Computed values

formula & space group & system & method & result & measured \\
\hline
ordered Hg₀.₅Zn₀.₅S₀.₅Se₀.₅ & #160 & - & r²SCAN & a-axis length 4.054 angstrom; c 20.46 angstrom; calculated density 6.452 g/cm^3; avg. NN distance r_NN 2.455 angstrom; min. internuclear distance 2.430 angstrom & - \\
GeS₂ & #122 & tellurium substituting for sulfur (Te_S), 1 in every 32 substituted & HSE06 & a-axis length 5.769 angstrom; c 9.047 angstrom; ⟨d_NN⟩ (dopant site, 2-fold coordination) 2.537 angstrom; relative change in mean atomic volume 1.676 % & - \\
Fe₅RhPt₂ & #139 & silver substituting for rhodium (Ag_Rh), 1 in every 4 substituted & PBEsol & a-axis length 5.282 angstrom; c 7.359 angstrom; ⟨d_NN⟩ (dopant site, 12-fold coordination) 2.663 angstrom; relative change in mean atomic volume 1.007 % & - \\
Ag₄SnSe₅ & #87 & - & r²SCAN & a-axis length 8.887 angstrom; c 5.519 angstrom & - \\
BaBr₂F₈ & #82 & - & r²SCAN & a-axis length 9.678 angstrom; c 8.006 angstrom & - \\
CaIrB & #12 & - & r²SCAN & a-axis length 6.987 angstrom; b-axis lattice constant 8.903 angstrom; c 6.923 angstrom; calculated density 7.500 g/cm^3; avg. NN distance r_NN 2.337 angstrom; β angle of the conventional unit cell 90.58 ° & - \\
MnRh & Pm-3m & Ni substituting for Rh, 1 in 16 & PBEsol & a-axis length 2.983 angstrom; ⟨d_NN⟩ (dopant site, 8-fold coordination) 2.559 angstrom; relative change in mean atomic volume -0.447 % & - \\
scheelite-type CaMoO₄ & - & barium substituting for calcium (Ba_Ca), 1 in every 8 substituted & r²SCAN & a-axis length 5.278 angstrom; c 11.56 angstrom; ⟨d_NN⟩ (dopant site, 8-fold coordination) 2.646 angstrom; relative change in mean atomic volume 3.625 % & - \\
W₂Mo₇Pt₃ & #6 & tantalum substituting for tungsten (Ta_W) (site 2 of 2), 1 in every 4 substituted & r²SCAN & a-axis length 5.618 angstrom; b-axis lattice constant 3.934 angstrom; c 8.906 angstrom; ⟨d_NN⟩ (dopant site, 12-fold coordination) 2.831 angstrom; relative change in mean atomic volume 0.607 % & - \\
BaSr₄InAl₅ & #187 & gallium substituting for aluminum (Ga_Al) (3-fold site), 1 in every 20 substituted & r²SCAN & a-axis length 5.893 angstrom; c 11.00 angstrom; ⟨d_NN⟩ (dopant site, 3-fold coordination) 2.692 angstrom; relative change in mean atomic volume -0.395 % & - \\
ordered YSc₀.₅In₀.₅N₂ & #12 & cadmium substituting for indium (Cd_In), 1 in every 4 substituted & r²SCAN & a-axis length 22.04 angstrom; b-axis lattice constant 3.372 angstrom; c 5.798 angstrom; ⟨d_NN⟩ (dopant site, 6-fold coordination) 2.472 angstrom; relative change in mean atomic volume 0.461 % & - \\
Hf₂Ti₂C₃N & #166 & - & r²SCAN & a-axis length 3.163 angstrom; c 30.91 angstrom & - \\
Sc₂V₂O₇ & #12 & - & HSE06 & a-axis length 6.212 angstrom; b-axis lattice constant 8.930 angstrom; c 5.087 angstrom; calculated density 3.627 g/cm^3; avg. NN distance r_NN 1.836 angstrom; β angle of the conventional unit cell 99.76 ° & - \\
TaRhZn₂ & #35 & - & r²SCAN & a-axis length 4.223 angstrom; b-axis lattice constant 4.226 angstrom; c 6.619 angstrom; calculated density 11.66 g/cm^3; avg. NN distance r_NN 2.634 angstrom; mean separation ⟨d⟩ between tantalum and its 14 closest neighbors 2.893 angstrom & - \\
In4GaP4As & Imm2 & - & PBEsol & a-axis length 4.119 angstrom; b-axis lattice constant 4.120 angstrom; c 29.22 angstrom; calculated density 4.875 g/cm^3; avg. NN distance r_NN 2.508 angstrom; min. internuclear distance 2.414 angstrom & - \\
AgBC4N4 & P-43m & Sc substituting for Ag, 1 in 4 & HSE06 & a-axis length 5.753 angstrom; ⟨d_NN⟩ (dopant site, 4-fold coordination) 2.158 angstrom; relative change in mean atomic volume -1.709 % & - \\
ZrFe₃B₂ & #191 & copper substituting for iron (Cu_Fe), 1 in every 18 substituted & r²SCAN & a-axis length 4.876 angstrom; c 3.098 angstrom; ⟨d_NN⟩ (dopant site, 4-fold coordination) 2.126 angstrom; relative change in mean atomic volume -0.792 % & - \\
fergusonite YNbO4 & C2/c & - & HSE06 & a-axis length 7.042 angstrom; b-axis lattice constant 10.97 angstrom; c 5.070 angstrom & a = 7.645, b = 10.999, c = 5.317 Å (structure refinement by Weitzel & Schröcke, on the paper's own axes) \\
W₂CoPt₄Cu & #47 & manganese substituting for copper (Mn_Cu), 1 in every 4 substituted & r²SCAN & a-axis length 3.837 angstrom; b-axis lattice constant 3.840 angstrom; c 7.849 angstrom; ⟨d_NN⟩ (dopant site, 12-fold coordination) 2.739 angstrom; relative change in mean atomic volume 0.210 % & - \\
ferrite (Fe) & - & beryllium at a substitutional site (Be_Fe), 1 in every 32 substituted & r²SCAN & a-axis length 2.852 angstrom; ⟨d_NN⟩ (dopant site, 8-fold coordination) 2.434 angstrom; relative change in mean atomic volume -1.228 % & - \\
ordered CuIn₀.₅Al₀.₅O₂ & #44 & - & r²SCAN & a-axis length 3.057 angstrom; b-axis lattice constant 22.77 angstrom; c 5.408 angstrom & - \\
Sr₂GeO₄ & #40 & barium substituting for strontium (Ba_Sr) (15-fold site), 1 in every 8 substituted & HSE06 & a-axis length 7.873 angstrom; b-axis lattice constant 9.650 angstrom; c 5.855 angstrom; ⟨d_NN⟩ at the dopant site 2.537 angstrom; relative change in mean atomic volume 1.882 % & - \\
FrAuSe & Cmcm & Hg substituting for Au, 12.5% Hg & r²SCAN & a-axis length 7.398 angstrom; b-axis lattice constant 8.910 angstrom; c 7.130 angstrom; ⟨d_NN⟩ (dopant site, 2-fold coordination) 2.803 angstrom; relative change in mean atomic volume 1.201 % & - \\
Zn₂PN₃ & #8 & - & r²SCAN & a-axis length 5.449 angstrom; b-axis lattice constant 9.335 angstrom; c 4.927 angstrom & - \\